First-principles data

In4SnBi4 [I4/m]; r2SCAN+rVV10, from the Fermi surface; direction-averaged plasma frequency: 6.15 eV
Sc$_3$Zr$_5$N$_8$ [R$\bar{3}$m]; r2SCAN with the coupling to phonons; Sommerfeld constant γ from r2SCAN: 16.34 mJ/(mol K²)
Al$_2$GeS [I$\bar{4}$2d]; HSE06 with spin-orbit coupling where it matters, at 300 K; HSE06 hole DOS mass: 1.79 mₑ
Ag$_6$MnTaSe$_8$ [F$\bar{4}$3m]; r2SCAN, harmonic; r2SCAN frequency of the lowest optical mode at Γ (negative values denote imaginary frequencies): 21 cm-1; r2SCAN wavenumber of the highest optical mode at Γ excluding the non-analytical term: 265 cm-1; min. cell-doubling phonon freq. (r2SCAN, imaginary as negative): 16 cm-1; softest unstable phonon frequency calculated with the r2SCAN functional (negative, or 0 if there is none): 0 cm-1; highest r2SCAN phonon frequency: 265 cm-1; mode-averaged phonon frequency ω$_{avg}$ from the r2SCAN meta-GGA: 127 cm-1
Y-124 (Ba$_2$YCu$_4$O$_8$); Meep, on r2SCAN; wire-grid PER at 365 nm: 3.9 dB; WGP transmittance at 365 nm: 68 %
Tl$_3$SbBr$_6$ [P2$_1$/c]; HSE06+D3; formation enthalpy: -0.80 eV per atom
BaMn2O(PO4)2 [C2]; r2SCAN+U; Λ$_{50}$ (r2SCAN+U phonon BTE, 300 K): 14.4 nm; r2SCAN+U BTE 4ph share of heat-carrying phonon scattering at T = 300 K: 13.8 %; κ$_L$/κ$_L$,bulk for 50 nm grains at 300 K (r2SCAN+U): 72.2 %
NiZn$_3$ [I4/mmm]; r²SCAN; formation enthalpy: -0.17 eV per atom
K$_2$Mg$_2$O$_3$ [P2$_1$/c]; r²SCAN; max. principal κ$_L$ (300 K, BTE, r2SCAN): 6.40 W/m·K
Ho3CrO6 [R-3]; Boltzmann equation in r2SCAN; relative coherence contribution to the lattice thermal conductivity at 300 K (BTE, r2SCAN): 2.29 %; mean relative spectral width of the phonon modes at 300 K from Boltzmann transport theory at the r²SCAN level: 1.22 %
C15 HfNi$_2$; r²SCAN; atomic volume: 13.4 Å3/atom; vs expt.: volume = 13.72 Å³/atom (diffraction)
CuV$_2$(PO$_4$)$_3$ [C2]; r2SCAN+U; compression modulus: 114 GPa